| formula | symmetry | system | method | remark | result | lab value |
|---|---|---|---|---|---|---|
| TiCoNiSi6 | P3m1 | neutral Si vacancy (next to 1 Co, 3 Ni and 6 Si), 36-atom cell | DFT (PBEsol) | - | density of states within about 0.4 eV of the Fermi energy 0.367 states/eV per atom | - |
| C3Ta2Zr | P-3m1 | (10-10) surface plane, 8.3 Å film | WC | - | calculated band-gap energy 0.00 eV | - |
| Li2TaNbO6 | R-3 | - | MACE-MPA-0 (machine-learned potential) | without LO-TO splitting | highest phonon wavenumber at q = 0 (without LO–TO splitting) 883 cm⁻¹ | - |
| barium metaantimonate | P-31m | neutral H in an interstitial position (H_i), 27-atom cell, from the pure elements | MACE-MPA-0+D3(BJ) (machine-learned potential) | - | defect formation enthalpy ΔHf -0.14 eV | - |
| LuSbZr | I4/mmm | (100) surface plane, 6.4 Å film | DFT (PBE) | - | average nearest-neighbor distance 3.039 Å; z_max − z_min of the slab's atomic positions 4.373 Å; closest atom–atom distance 2.977 Å | - |
| SiGe4C3 | P-43m | - | WC | doubtful: it includes the strain energy of another functional's geometry | excess enthalpy over a mechanical mixture of P-43m Si5C3 and P-43m Ge5C3 55.80 meV/atom | - |
| GST225 | Cm | (010) surface plane, 6.0 Å film | optB88-vdW | - | calculated lowest direct band-gap energy E_dir 0.736 eV | bulk Ge2Sb2Te5 (alloy, P-3m1): optical gap = 0.5 eV (optical absorption edge) |
| Ga2In5Sb7 | R3m | Te atom occupying a Sb lattice site (TeSb) (site 6 of 7), 14.3% Te | PBE+D3(BJ) | doubtful | density of states within about 0.4 eV of the Fermi energy 0.209 states/eV per atom | - |
| MnCoAl2 | - | (110) film, about 8 Å thick, with In for the outermost Al | r2SCAN meta-GGA | doubtful | work function 4.27 eV | - |
| NaO2V | C2/m | neutral O monovacancy (v_O), under +1.5% of biaxial strain in the (001) plane ({0001} on the underlying hexagonal axes), 36-atom cell, from the pure elements | DFT (PBEsol) | not the ground state | defect formation enthalpy ΔHf 5.37 eV | - |
| t-zirconium(IV) oxide | - | (100) surface plane, 7.2 Å film | DFT (PBEsol) | - | E_surf 1.11 J/m² | ZrO2 (tetragonal, P42/nmc): mean surface energy = 0.9 J/m² (nanostructure, surface enthalpy, nanocrystalline samples, area from XRD crystallite size, oxide melt solution calorimetry) |
| ordered K0.4Na0.6Cl | I4/mmm | (100) surface plane, 4.2 Å film | r2SCAN meta-GGA | - | valence band maximum below the vacuum level 6.55 eV | - |
| antimony oxysulfide | C2/m | atomically thin sheet, 1 layer | r2SCAN+D3(BJ) | - | electron affinity χ 3.33 eV | - |
| lithium fluoride | - | neutral F monovacancy (VF), 54-atom cell | DFT (PBE) | - | calculated maximum gap around the Fermi energy 5.761 eV; calculated energy gap between occupied and unoccupied states 1.410 eV | undoped LiF (Fm-3m): band gap = 14.0 eV (approximate value) |
| CsO4Se | I41/amd | (001) surface plane, 14.6 Å film | r2SCAN meta-GGA | - | work function 7.66 eV | - |
| tungsten(IV) sulfide | - | atomically thin sheet | HSEsol | - | calculated maximum gap around the Fermi energy 2.390 eV; calculated energy gap between occupied and unoccupied states 2.390 eV | - |